Simulation summary

DFT-LDA predicts that a Li3PS2Se2(100) slab in No. 113 (thickness t = 12.3 Å) has a calculated band gap of 1.97 eV.
DFT (PBEsol) gives an OsSbSe(001) slab in No. 14 (thickness t = 5.9 Å) a calculated band gap of 0.00 eV.
HSE06@PBE gives the (11-20) surface of NaBiS2 in R-3m (8.0 Å film) a calculated band gap of 2.51 eV. Measurements on NaBiS2 (alloy, Fm-3m) find a band gap of 1.4 eV (nanostructure, optical absorption).
B3LYP predicts that ZrHf2SiO8 in No. 47 has a calculated band gap of 3.88 eV.
DFT (PBE) predicts that a Cs2FI(11-20) slab in No. 166 (thickness t = 7.2 Å) has a calculated band gap of 3.24 eV.
MS2 predicts that stishovite (silica) has a calculated band gap of 6.07 eV. Experiment gives SiO2 (P42/mnm) an optical gap of 8.75 eV (single crystal, 290 K, optical absorption threshold).
DFT (PBE) gives Pb6S3SeTe2 in C2/m a calculated band gap of 0.56 eV.
HSE06@PBE gives a β-sodium disulfide(11-20) slab in No. 194 (thickness t = 9.0 Å) a calculated band gap of 2.43 eV.
optB86b-vdW gives a two-dimensional crystal of Td-tungsten diselenide (1-layer-thick film) a calculated band gap of 0.00 eV. When WSe2 (2H, P63/mmc) is measured, the optical gap is 1.54 eV (few layers, 2 layers, 300 K, photoluminescence).
HSE03 gives Cd2Hg2Zn4P4BrCl3 in Fmm2 a calculated band gap of 2.00 eV.
WC gives corundum-type Ti2O3 in R-3c a calculated band gap of 0.00 eV. When it is measured, the band gap is 0.1 eV (α, approximate value).
DFT (PBEsol) gives V5S4 in I4/m a calculated band gap of 0.00 eV.